First-principles data

- ε-Cu₃Sn (Pmmn), -2.4% biaxial strain in the (010) plane: r2SCAN (remark: without LO-TO splitting) highest optical phonon frequency at Γ 238 cm-1
- Zn₃Se₂Te (Imm2), -3% biaxial strain in the (001) plane: PBEsol (remark: without LO-TO splitting) highest optical phonon frequency at Γ 229 cm-1
- CaWO4 (P2/c), +0.8% biaxial strain in the (100) plane: r2SCAN (remark: without LO-TO splitting) highest optical phonon frequency at Γ 910 cm-1 [expt.: unstrained CaWO4 (I41/a): highest zone-centre phonon 910 cm⁻¹ (spontaneous Raman)]
- Ge₅Si₃ (R3m), +2.4% uniaxial strain along [11-20], other dimensions held: GFN1-xTB (tight binding) (remark: without LO-TO splitting) highest optical phonon frequency at Γ 319 cm-1
- YAuOS (Cmme): PBEsol (remark: without LO-TO splitting) highest optical phonon frequency at Γ 498 cm-1
- fluorite-type SrCl₂, +1.2% biaxial strain in the (111) plane: PBEsol (remark: without LO-TO splitting) highest optical phonon frequency at Γ 179 cm-1
- KCdP (P63/mmc): r2SCAN (remark: without LO-TO splitting) highest optical phonon frequency at Γ 276 cm-1
- LaAgOSe (P4/nmm): HSE06 (remark: without LO-TO splitting) highest optical phonon frequency at Γ 441 cm-1
- open-framework Si (Si24), +0.5% biaxial strain in the (010) plane: PBEsol (remark: without LO-TO splitting) highest optical phonon frequency at Γ 524 cm-1 [expt.: unstrained Si (diamond, Fd-3m): highest zone-centre phonon 15.56 THz (Raman spectroscopy)]
- CsSrCO3F (P-6m2), +1.5% biaxial strain in the (11-20) plane: r2SCAN (remark: without LO-TO splitting) highest optical phonon frequency at Γ 1448 cm-1
- MnGa (P2₁3), at 15 GPa: HSE06 (remark: without LO-TO splitting) highest optical phonon frequency at Γ 285 cm-1
- Cu₂HgSnTe₄ (I-42m): LDA (remark: without LO-TO splitting) highest optical phonon frequency at Γ 189 cm-1
- Cd₉Li (P4/mmm): r2SCAN (remark: without LO-TO splitting) highest optical phonon frequency at Γ 297 cm-1
- Pb₂CdS₂Se (P-3m1): PET-OMAD-S (machine-learned potential) (remark: without LO-TO splitting) highest optical phonon frequency at Γ 225 cm-1
- RbNaAuBi (Ama2): PBEsol (remark: without LO-TO splitting) highest optical phonon frequency at Γ 154 cm-1
- Ga₄AlPAs₄ (R3m): GFN1-xTB (tight binding) (remark: without LO-TO splitting) highest optical phonon frequency at Γ 396 cm-1
- Cu₂SnSiP₄ (I-4): PBEsol (remark: without LO-TO splitting) highest optical phonon frequency at Γ 451 cm-1
- CoCuTi₂ (Imm2), on the lattice of CoCuAl2: PBEsol (remark: without LO-TO splitting) highest optical phonon frequency at Γ 350 cm-1
- NiSn4 (I4/mmm), -2.4% biaxial strain in the (001) plane: PBEsol (remark: without LO-TO splitting) highest optical phonon frequency at Γ 190 cm-1
- NaYSeTe (I2₁2₁2₁): r2SCAN (remark: without LO-TO splitting) highest optical phonon frequency at Γ 226 cm-1
- TaMo₃S₄Se₄ (P3m1): r2SCAN+D3(BJ) (remark: without LO-TO splitting) highest optical phonon frequency at Γ 456 cm-1
- HgZn₄SeTe₄ (Cm), +1.5% biaxial strain in the (001) plane: PET-OMAD-S (machine-learned potential) (remark: without LO-TO splitting) highest optical phonon frequency at Γ 203 cm-1
- ZrTeHCl (R3m): BEEF-vdW (remark: without LO-TO splitting) highest optical phonon frequency at Γ 1094 cm-1
- FeAl (Pm-3m): EAM (force field) (remark: without LO-TO splitting) highest optical phonon frequency at Γ 268 cm-1